Calculated properties

strontium scandium rhodium oxide Sr₃ScRhO₆ [R3̄c]
functional: r²SCAN
volume: 13.6 Å³ per atom

cesium thallium niobium sulfide Cs₂TlNbS₄ [C2/m]
functional: r²SCAN+rVV10
volume: 33.4 Å³ per atom

Ag₂Ga₂TeSe₃ [C2]
functional: r²SCAN+rVV10
volume: 25.8 Å³ per atom

BaCu₂GeS₄ [P3₁21]
functional: r²SCAN
volume: 21.6 Å³ per atom
observed: BaCu2GeS4 (P31): volume 21.65 Å³/atom (diffraction)